* single Mo adatom on Ru(0001) with Sn in a quarter of its top layer: RPBE (remark: not checked against measurements; the added element's arrangement is assumed) E_a for hopping along the fast-diffusion direction 1.562 eV, exchange diffusion barrier with a surface atom 1.717 eV
* InGaZnO4 in the amorphous phase, In atom (with a share of the trapped electrons; neighbours O at 2.15, 2.20, 2.35 and 2.37 Å; nearest metal Zn at 2.88 Å; 1.84 Å from the defect) at an O vacancy (charge 0; the missing O was bonded to 2 In and 1 Zn; nearest metals Zn at 1.7 Å, In at 1.8 Å, In at 2.2 Å, Zn at 2.7 Å and Zn at 3.1 Å): r2SCAN (remark: not checked against measurements; a learned potential made the glass; with the core hole its sign may differ) In 1s XPS binding energy shift (initial-state approximation) referenced to the mean of all In sites in the defect-free film 0.55 eV, initial-state In 1s core-level shift (CLS) from the same atom's binding energy in the pristine structure 0.25 eV
* bare (-111) surface of monoclinic HfO2, reaction Hf* + 2 BBr3(g) → [2 B in Hf's place, with 2 Br adsorbed]* + HfBr4(g) at a top Hf atom (originally bonded to 6 O), A = 1.31 nm² per surface cell: rev-vdW-DF2//r2SCAN+rVV10 (remark: not checked against measurements) reaction energy of the conversion -4.90 eV
* Al2Ti (Cmmm), with the a axis shorter than b: RPBE unit cell dimension a 3.9624 Å, b-axis lattice constant 12.2375 Å, unit-cell parameter c 4.039 Å; vs lab value: a = 3.959, b = 12.094 Å (diffraction, on the paper's own axes)
* SiO2 (amorphous, OH surface density 4.1/nm²), etch step (*O)2Si(OH)2 + H2O(g) + H2O(g) → (*O)Si(OH)3 + *OH + H2O(g) (H2O breaking the Si-O back bond, with a second H2O as the proton's relay; once the site has reacted with 1 H2O), initial d(Si-O) = 1.62, 1.63, 1.63, 1.64 Å at the reacting Si, 1.63 Å bond broken, cell area 1.45 nm²: HSE06-D3(BJ)//r2SCAN+rVV10 with a CCSD(T) cluster correction (remark: r2SCAN+rVV10 missed its lab check on barriers; a higher saddle may lie on the way; one patch of a glass that a learned potential made; one site of one small amorphous model; the surface is metastable, as it has a lower form) activation energy from the adsorbed state 1.41 eV, transition-state energy minus the sum of the isolated reactant energies 0.13 eV, ΔE‡_rev (adsorbed products → TS) 0.98 eV
* 3-layer stack of GaSe in AbbA CaaC AbbA stacking, sites labeled bottom to top, uppercase for anions and lowercase for cations: LDA (remark: not checked against measurements; the LDA lacks long-range dispersion) interlayer binding energy per interface 8.89 meV Å⁻²
* H2O2 on the TiN(111) surface with a full monolayer of O substituting for the next N layer, coverage 1.08 per nm², reacted: split into 2 × OH (on Ti), 1 O-O bond opened: rev-vdW-DF2 (remark: not checked against measurements; an idealized termination; other products may be lower) energy of reactive adsorption from the gas phase, negative for exothermic adsorption -4.35 eV
* gas-phase reaction CuCl(py) → CuCl + pyridine, py: pyridine: a collision-limit estimate on PBE0-D3(BJ) (remark: not checked against measurements) log10(k∞,max/s⁻¹) at 200 °C -2.7, log10(k∞,max/s⁻¹) at 300 °C 0.9, log10(k∞,max/s⁻¹) at 400 °C 3.4
* a free-standing (001) film of 6 cation layers cut from tetragonal (P42/nmc) Hf0.5Zr0.5O2, indexed on a 3.6 × 3.6 × 5.2 Å cell, Hf and Zr in alternate planes, with 2 H2O taken up on each face per 26 Å² cell: PBEsol on r2SCAN+rVV10 geometries (remark: not checked against measurements; it may have no barrier to the lower form; sensitive to the arrangement of H; only metastable) magnitude of the vacuum-level offset between the two faces 0.00 eV
* fluorinated α-Al2O3(0001), with 15.3 bridging F per nm², band of the Al-F stretch of F bonded to two Al (mixed with the skeletal bend at Al bonded to three F and three O; motion of the slab's own bonds; 20 modes per cell), 1.4 nm² cell: PBEsol (remark: not checked against measurements; rough, from few k-points) infrared intensity per cell, sum of the two in-plane polarizations 2000 km/mol
* bare (110) face of tungsten, reaction HfCpCl3 → C5H4Cl3Hf* + H* (by C-H scission; HfCpCl3 = trichloro(cyclopentadienyl)hafnium) at a full inhibitor layer of acetylacetone (enol) (bound by Hacac → C5H7O2* + ½ H2; 2.7 per nm²), 1.48 nm² periodic slab, gas held at 10 Pa: transition-state theory on r2SCAN+rVV10 (remark: not checked against measurements; assumes that the H is carried off; with estimated vibrations) log₁₀ of the net reaction rate per surface site (s⁻¹) at 150 °C, side reactions ignored -31.4, log₁₀ of the net reaction rate per surface site (s⁻¹) at 250 °C, side reactions ignored -25.7, log₁₀ of the net reaction rate per surface site (s⁻¹) at 350 °C, side reactions ignored -21.9
* silicon, point defect S_Si, lowest-energy configuration for each charge state: DD-r2SCAN transition level ε(0/1+) measured from the VBM 0.83 eV, ∂(ε(+1/0) − E_VBM)/∂P -7 meV/GPa, shift per unit pressure of the (+1/0) trap depth measured from the conduction band edge, E_C − E_T -10 meV/GPa; vs lab value: Si (Fd-3m): defect level below the conduction band = 0.37 eV (for S, 300 K, donor)
* adsorbed tantalum cluster of 4 atoms on clean TaC(100), most favorable adsorption geometry found, cluster unreacted with the surface: RPBE (remark: the same calculation in r2SCAN+rVV10 missed its lab check) average adatom–adatom binding energy per atom of the cluster, isolated-adatom reference (positive = attractive) 1.71 eV, excess energy per atom relative to the bulk metal 1.28 eV, mean adsorption energy per atom relative to free atoms (positive = exothermic) 6.20 eV, splitting energy into 2-atom + 2-atom adsorbed clusters 2.96 eV
* monoclinic ZrO2 (P21/c), Cl on O's site next to a vacancy of O, charge -2, spin 1/2, on the O site with 4 Zr at a mean 2.21 Å and the O site with 3 Zr at a mean 2.09 Å, about C1 symmetry, nucleus: Zr with 7 O at 2.06 to 2.25 Å, 3.44 Å from the atom with the most spin: HSE06 (remark: not checked against measurements) e²qQ/h (⁹¹Zr) -26.3 MHz, η_EFG 0.26
* gas-phase conversion of Al(CH3)2Cl to Al(SiH3)(CH3)Cl via silylation by SiH4 with release of CH4: PBE0-D3(BJ)//ωB97X-D3(BJ) (remark: not checked against measurements) heat of reaction ΔH at 298 K -8.8 kJ/mol
* MoO(N(CH3)2) adsorbed on Mo(111): rev-vdW-DF2 (remark: this method missed its lab check) reaction energy of formation from solid molybdenum and the gases CH4, NH3, H2O and H2 -1.10 eV